DFT results

1. thortveitite (scandium disilicate) (C2/m, no. 12): Boltzmann equation in the hybrid HSE06 relative coherence contribution to the lattice thermal conductivity at 300 K (BTE, HSE06) 3.90 %, HSE06 anisotropy ratio (max/min) of the lattice thermal conductivity at 300 K 1.15, smallest principal value of the lattice thermal conductivity tensor at 300 K (HSE06) 10.06 W m-1 K-1, average frequency-normalised phonon broadening at 300 K at the HSE06 level 1.7 %, orientationally averaged κ_ph at T = 300 K from the BTE with HSE06 force constants 10.74 W m-1 K-1; vs lab value: thermal conductivity = 9.3 W/(m K) (polycrystal, 295 K, steady-state thermoreflectance)
2. HgZn2Se3 (Cc): Boltzmann equation in the hybrid HSE06 relative coherence contribution to the lattice thermal conductivity at 300 K (BTE, HSE06) 5.79 %, lattice thermal conductivity anisotropy ratio κ_max/κ_min at 300 K (BTE, HSE06) 1.28, κ_L along the lowest-κ direction at 300 K (HSE06, BTE) 1.95 W m-1 K-1, average phonon broadening relative to mode frequency at 300 K from the BTE with the HSE06 hybrid functional 2.74 %, Tr(κ_ph)/3 at 300 K at the HSE06 level 2.29 W m-1 K-1
3. Cu1 Mn1 Ni1 O4 (Imma, no. 74): Boltzmann equation in the hybrid HSE06 relative coherence contribution to the lattice thermal conductivity at 300 K (BTE, HSE06) 10.05 %, average phonon broadening relative to mode frequency at 300 K from the BTE with the HSE06 hybrid functional 3.71 %
4. barium yttrium oxide (BaY₂O₄) (Pnma, no. 62): Boltzmann equation in the hybrid HSE06 relative coherence contribution to the lattice thermal conductivity at 300 K (BTE, HSE06) 7.97 %, HSE06 anisotropy ratio (max/min) of the lattice thermal conductivity at 300 K 2.62, smallest principal value of the lattice thermal conductivity tensor at 300 K (HSE06) 3.10 W m-1 K-1, average frequency-normalised phonon broadening at 300 K at the HSE06 level 2.3 %, orientationally averaged κ_ph at T = 300 K from the BTE with HSE06 force constants 4.97 W m-1 K-1; vs lab value: thermal conductivity = 3.9 W/(m K) (polycrystal, 88% dense, 298 K, laser flash with Neumann-Kopp heat capacity)
5. Cu1 Ga1 S1 Se1 (I2₁2₁2₁, no. 24): Boltzmann equation in the hybrid HSE06 relative coherence contribution to the lattice thermal conductivity at 300 K (BTE, HSE06) 2.10 %, lattice thermal conductivity anisotropy ratio κ_max/κ_min at 300 K (BTE, HSE06) 1.07, κ_L along the lowest-κ direction at 300 K (HSE06, BTE) 6.30 W m-1 K-1, average phonon broadening relative to mode frequency at 300 K from the BTE with the HSE06 hybrid functional 2.87 %, Tr(κ_ph)/3 at 300 K at the HSE06 level 6.54 W m-1 K-1
6. barium zirconium borate (BaZr(BO₃)₂) (R-3c, no. 167): Boltzmann equation in the hybrid HSE06 relative coherence contribution to the lattice thermal conductivity at 300 K (BTE, HSE06) 17.27 %, lattice thermal conductivity anisotropy ratio κ_max/κ_min at 300 K (BTE, HSE06) 1.34, κ_L along the lowest-κ direction at 300 K (HSE06, BTE) 1.84 W m-1 K-1, average frequency-normalised phonon broadening at 300 K at the HSE06 level 3.4 %, orientationally averaged κ_ph at T = 300 K from the BTE with HSE06 force constants 2.26 W m-1 K-1
7. strontium metaborate (SrB₂O₄) (Pbcn, no. 60): Boltzmann equation in the hybrid HSE06 relative coherence contribution to the lattice thermal conductivity at 300 K (BTE, HSE06) 6.87 %, lattice thermal conductivity anisotropy ratio κ_max/κ_min at 300 K (BTE, HSE06) 4.42, κ_L along the lowest-κ direction at 300 K (HSE06, BTE) 2.16 W m-1 K-1, average phonon broadening relative to mode frequency at 300 K from the BTE with the HSE06 hybrid functional 4.01 %, orientationally averaged κ_ph at T = 300 K from the BTE with HSE06 force constants 4.68 W m-1 K-1, orientation-averaged phonon thermal conductivity at 300 K for a crystallite size of 20 nm, calculated with the HSE06 hybrid functional 3.14 W m-1 K-1
8. Ag1 Hf4 N3 (R-3m, no. 166): Boltzmann equation in the hybrid HSE06 relative coherence contribution to the lattice thermal conductivity at 300 K (BTE, HSE06) 1.57 %, average phonon broadening relative to mode frequency at 300 K from the BTE with the HSE06 hybrid functional 1.77 %
9. Al1 Cd2 Cu1 Se4 (I-4, no. 82): Boltzmann equation in the hybrid HSE06 relative coherence contribution to the lattice thermal conductivity at 300 K (BTE, HSE06) 2.53 %, lattice thermal conductivity anisotropy ratio κ_max/κ_min at 300 K (BTE, HSE06) 1.18, κ_L along the lowest-κ direction at 300 K (HSE06, BTE) 3.60 W m-1 K-1, average frequency-normalised phonon broadening at 300 K at the HSE06 level 2.4 %, orientationally averaged κ_ph at T = 300 K from the BTE with HSE06 force constants 4.04 W m-1 K-1
10. chalcopyrite lithium indium telluride: Boltzmann equation in the hybrid HSE06 relative coherence contribution to the lattice thermal conductivity at 300 K (BTE, HSE06) 1.19 %, lattice thermal conductivity anisotropy ratio κ_max/κ_min at 300 K (BTE, HSE06) 1.41, κ_L along the lowest-κ direction at 300 K (HSE06, BTE) 4.93 W m-1 K-1, average phonon broadening relative to mode frequency at 300 K from the BTE with the HSE06 hybrid functional 1.22 %, orientationally averaged κ_ph at T = 300 K from the BTE with HSE06 force constants 5.60 W m-1 K-1, orientation-averaged phonon thermal conductivity at 300 K for a crystallite size of 20 nm, calculated with the HSE06 hybrid functional 1.17 W m-1 K-1
11. F5 O7 V4 (P1, no. 1): Boltzmann equation in the hybrid HSE06 relative coherence contribution to the lattice thermal conductivity at 300 K (BTE, HSE06) 20.73 %, average frequency-normalised phonon broadening at 300 K at the HSE06 level 3.6 %
12. Al4 O8 Ti1 (C2/m, no. 12): Boltzmann equation in the hybrid HSE06 relative coherence contribution to the lattice thermal conductivity at 300 K (BTE, HSE06) 3.59 %, lattice thermal conductivity anisotropy ratio κ_max/κ_min at 300 K (BTE, HSE06) 2.74, κ_L along the lowest-κ direction at 300 K (HSE06, BTE) 11.22 W m-1 K-1, average phonon broadening relative to mode frequency at 300 K from the BTE with the HSE06 hybrid functional 1.31 %, Tr(κ_ph)/3 at 300 K at the HSE06 level 19.2 W m-1 K-1
13. N3 P1 Sn1 (P2₁, no. 4): Boltzmann equation in the hybrid HSE06 relative coherence contribution to the lattice thermal conductivity at 300 K (BTE, HSE06) 0.70 %, HSE06 anisotropy ratio (max/min) of the lattice thermal conductivity at 300 K 1.42, smallest principal value of the lattice thermal conductivity tensor at 300 K (HSE06) 11.3 W m-1 K-1, average frequency-normalised phonon broadening at 300 K at the HSE06 level 1.1 %, orientationally averaged κ_ph at T = 300 K from the BTE with HSE06 force constants 13.77 W m-1 K-1
14. FeSi-type ruthenium monosilicide: Boltzmann equation in the hybrid HSE06 relative coherence contribution to the lattice thermal conductivity at 300 K (BTE, HSE06) 0.49 %, lattice thermal conductivity anisotropy ratio κ_max/κ_min at 300 K (BTE, HSE06) 1.00, κ_L along the lowest-κ direction at 300 K (HSE06, BTE) 19.62 W m-1 K-1, average phonon broadening relative to mode frequency at 300 K from the BTE with the HSE06 hybrid functional 0.54 %, Tr(κ_ph)/3 at 300 K at the HSE06 level 19.62 W m-1 K-1
15. CrTiSbO6 (P42nm): Boltzmann equation in the hybrid HSE06 relative coherence contribution to the lattice thermal conductivity at 300 K (BTE, HSE06) 2.34 %, average frequency-normalised phonon broadening at 300 K at the HSE06 level 1.1 %
16. Cd1 Cu2 S2 Si1 Te2 (C2, no. 5): Boltzmann equation in the hybrid HSE06 relative coherence contribution to the lattice thermal conductivity at 300 K (BTE, HSE06) 2.15 %, HSE06 anisotropy ratio (max/min) of the lattice thermal conductivity at 300 K 1.18, smallest principal value of the lattice thermal conductivity tensor at 300 K (HSE06) 3.09 W m-1 K-1, average frequency-normalised phonon broadening at 300 K at the HSE06 level 3.0 %, orientationally averaged κ_ph at T = 300 K from the BTE with HSE06 force constants 3.45 W m-1 K-1
17. hexagonal yttrium oxysulphide: Boltzmann equation in the hybrid HSE06 relative coherence contribution to the lattice thermal conductivity at 300 K (BTE, HSE06) 0.87 %, lattice thermal conductivity anisotropy ratio κ_max/κ_min at 300 K (BTE, HSE06) 1.44, κ_L along the lowest-κ direction at 300 K (HSE06, BTE) 11.63 W m-1 K-1, average phonon broadening relative to mode frequency at 300 K from the BTE with the HSE06 hybrid functional 1.13 %, Tr(κ_ph)/3 at 300 K at the HSE06 level 15.02 W m-1 K-1
18. Ge1 P1 Y2 (Cmcm, no. 63): Boltzmann equation in the hybrid HSE06 relative coherence contribution to the lattice thermal conductivity at 300 K (BTE, HSE06) 1.98 %, average phonon broadening relative to mode frequency at 300 K from the BTE with the HSE06 hybrid functional 0.88 %
19. thulium oxysulfide (Tm₂O₂S) (P-3m1, no. 164): Boltzmann equation in the hybrid HSE06 relative coherence contribution to the lattice thermal conductivity at 300 K (BTE, HSE06) 0.68 %, HSE06 anisotropy ratio (max/min) of the lattice thermal conductivity at 300 K 1.55, smallest principal value of the lattice thermal conductivity tensor at 300 K (HSE06) 10.77 W m-1 K-1, average frequency-normalised phonon broadening at 300 K at the HSE06 level 1.1 %, orientationally averaged κ_ph at T = 300 K from the BTE with HSE06 force constants 14.68 W m-1 K-1
20. Al3 O7 P1 (R3m, no. 160): Boltzmann equation in the hybrid HSE06 relative coherence contribution to the lattice thermal conductivity at 300 K (BTE, HSE06) 3.08 %, lattice thermal conductivity anisotropy ratio κ_max/κ_min at 300 K (BTE, HSE06) 1.01, smallest principal value of the lattice thermal conductivity tensor at 300 K (HSE06) 13.96 W m-1 K-1, average phonon broadening relative to mode frequency at 300 K from the BTE with the HSE06 hybrid functional 1.27 %, orientationally averaged κ_ph at T = 300 K from the BTE with HSE06 force constants 14.04 W m-1 K-1
21. F10 Ni3 Rb4 (I4/mmm, no. 139): Boltzmann equation in the hybrid HSE06 relative coherence contribution to the lattice thermal conductivity at 300 K (BTE, HSE06) 13.05 %, average phonon broadening relative to mode frequency at 300 K from the BTE with the HSE06 hybrid functional 3.68 %
22. Ca2 O16 Zr7 (R-3, no. 148): Boltzmann equation in the hybrid HSE06 relative coherence contribution to the lattice thermal conductivity at 300 K (BTE, HSE06) 17.00 %, lattice thermal conductivity anisotropy ratio κ_max/κ_min at 300 K (BTE, HSE06) 1.04, κ_L along the lowest-κ direction at 300 K (HSE06, BTE) 4.49 W m-1 K-1, average phonon broadening relative to mode frequency at 300 K from the BTE with the HSE06 hybrid functional 2.87 %, orientationally averaged κ_ph at T = 300 K from the BTE with HSE06 force constants 4.61 W m-1 K-1, orientation-averaged phonon thermal conductivity at 300 K for a crystallite size of 20 nm, calculated with the HSE06 hybrid functional 2.38 W m-1 K-1
23. stannite Cu2CdSiTe4 (I-42m): Boltzmann equation in the hybrid HSE06 relative coherence contribution to the lattice thermal conductivity at 300 K (BTE, HSE06) 1.66 %, lattice thermal conductivity anisotropy ratio κ_max/κ_min at 300 K (BTE, HSE06) 1.30, κ_L along the lowest-κ direction at 300 K (HSE06, BTE) 3.83 W m-1 K-1, average phonon broadening relative to mode frequency at 300 K from the BTE with the HSE06 hybrid functional 1.49 %, Tr(κ_ph)/3 at 300 K at the HSE06 level 4.59 W m-1 K-1
24. stannite CuZn₂GaSe₄ (I-42m, no. 121): Boltzmann equation in the hybrid HSE06 relative coherence contribution to the lattice thermal conductivity at 300 K (BTE, HSE06) 2.00 %, lattice thermal conductivity anisotropy ratio κ_max/κ_min at 300 K (BTE, HSE06) 1.13, κ_L along the lowest-κ direction at 300 K (HSE06, BTE) 8.15 W m-1 K-1, average phonon broadening relative to mode frequency at 300 K from the BTE with the HSE06 hybrid functional 1.40 %, orientationally averaged κ_ph at T = 300 K from the BTE with HSE06 force constants 8.50 W m-1 K-1, orientation-averaged phonon thermal conductivity at 300 K for a crystallite size of 20 nm, calculated with the HSE06 hybrid functional 2.03 W m-1 K-1